Crystal; Symmetry; System; Functional; Remark; Result; experiment
Ca2PbO4; No. 55; neutral interstitial Cu, 28-site supercell; SCAN; -; "computed largest energy gap near the Fermi level 0.645 eV; computed E_gap (HOMO-LUMO) 0.000 eV"; undoped Ca2PbO4 (orthorhombic, Pbam): band gap = 2.94 eV (powder)
AuYS2 (11-20) surface; No. 156; thickness t = 6.6 Å; PBE; doubtful: the cells may differ in a second way, such as a distortion that only some of them made, so their differences needn't come from the stated change; E_surf 0.26 J m-2; -
NaPt2Se3; P63mc; Br substituting for Se (site 2 of 2), 1 in 12; PBEsol; -; substitution energy 0.70 eV; -
In2SeS; No. 31; -; HSE06@PBE; -; computed direct gap Eg,dir 2.158 eV; -
RbKH2 (11-20) surface; No. 166; thickness t = 8.3 Å; r²SCAN; -; valence band maximum below the vacuum level 3.49 eV; -
Ga3NO3; P63/m; (0001) surface, 4.7 Å film; HSE06@PBE; -; electron affinity 4.31 eV; -
SiGe; Iba2; As substituting for Si, 25% As; r²SCAN; -; DOS within ~0.4 eV of EF 0.270 states/eV per atom; -
CoNiSi4; No. 59; Sb atom occupying a Si lattice site (10-fold site), substituted fraction x = 1/16; PBE; doubtful: it includes the strain energy of another functional's geometry; substitution energy 1.96 eV; -
AuCl; No. 141; -; PBEsol; -; static relative permittivity 6.0; -
pyrite-type SnO2; Pa-3; (001) surface, 10.3 Å film; PBE; -; E_surf 1.38 J m-2; -
Pd3Ni3GeSi2; P3; Bi substituting for Si (next to 3 Ni and 6 Pd), 1 in 6; PET-MAD-S 1.6 (machine-learned potential); -; substitution energy 2.53 eV; -
AlGa2N3; Fmm2; sheet, 3 layers; rVV10; -; electron affinity 3.84 eV; -